DFT results

formula  symmetry  system  measured  method  result
intermetallic AlCu  -  film, in (11-20) orientation,, about 8 Å thick ({110} on the underlying cubic axes), with Rh for the outermost Cu  -  DFT (PBEsol)  electron work function 4.6 eV
orthorhombic Cs$_2$SiAs$_2$  Ibam, no. 72  -  a = 7.571, b = 14.425, c = 6.42 Å (on the paper's own axes)  DFT (PBEsol)  volumetric mass density 4.226 g/cm^3; mean nearest-neighbour (NN) spacing 2.858 Å; cell parameter a 7.541 Å; length of lattice vector b 14.42 Å; c 6.415 Å; avg. distance from As to its 2 NNs 2.397 Å
tetragonal ordered RuGe$_{0.5}$Si$_{0.5}$  P4/mmm, no. 123  As$_{\mathrm{Si}}$ defect, 25% As  -  DFT (PBE)  density of electronic states g(E) within roughly 0.4 eV on either side of the Fermi level 0.275 states/eV per atom
ScBaGeSi  -  film, in (010) orientation,, about 8 Å thick (on the ordered crystal's own axes)  -  DFT (PBE)  cell parameter a 3.868 Å; length of lattice vector b 13.18 Å; mean nearest-neighbour (NN) spacing 2.753 Å; vertical height h between the lowest and highest atoms 6.927 Å